HfPtSi (F-43m), -1% biaxial strain in the (110) plane | MS2 | average volume per atom: 18.2 Å3/atom [lab value: unstrained HfPtSi (Pnma): volume = 15.91 Å³/atom (diffraction)]
YInGa2N4 (R3m) | PET-OMAD-S+D3(BJ) (machine-learned potential) | average volume per atom: 11.2 Å3/atom
Lu2MgS4 (Fd-3m, no. 227), under biaxial strain of +3.6% in the (001) plane | DFT (PBEsol) | average volume per atom: 23.3 Å3/atom [lab value: unstrained Lu2MgS4 (Fd-3m): volume = 23.44 Å³/atom (diffraction)]
IrPdSi4Ti2 (Pm, no. 6), uniaxial [010] strain of -0.75% | r2SCAN meta-GGA | average volume per atom: 14.5 Å3/atom
HfN5Nb2Zr2 (I4mm, no. 107), at 20 gigapascals | PET-OMAD-S (machine-learned potential) | average volume per atom: 10.5 Å3/atom
Al2LaLuO6 (I-42m, no. 121), under biaxial strain of +3% in the (001) plane | MACE-MPA-0 (machine-learned potential) | average volume per atom: 11.0 Å3/atom
ordered LiTa0.5Nb0.5O3 (C2, no. 5), under biaxial strain of +1% in the (100) plane | DFT (PBEsol) | average volume per atom: 12.1 Å3/atom
ordered Mg0.25Cd0.25Zn0.5O (P3m1, no. 156), under biaxial strain of +1.5% in the (0001) plane | DFT (PBEsol) | average volume per atom: 13.1 Å3/atom
In3Al2Sb5 (I-4m2) | LAK | average volume per atom: 34.6 Å3/atom
Al6CuNi4Pt (Pm, no. 6) | PET-OMat-S (machine-learned potential) | average volume per atom: 12.7 Å3/atom
AuCuSnBi (P3m1) | r2SCAN meta-GGA | average volume per atom: 22.2 Å3/atom
AgCsF3 (I4/mcm, no. 140), under biaxial strain of +0.8% in the (001) plane | DFT (PBEsol) | average volume per atom: 17.4 Å3/atom [lab value: unstrained AgCsF3 (I4/mcm): volume = 17.94 Å³/atom (diffraction)]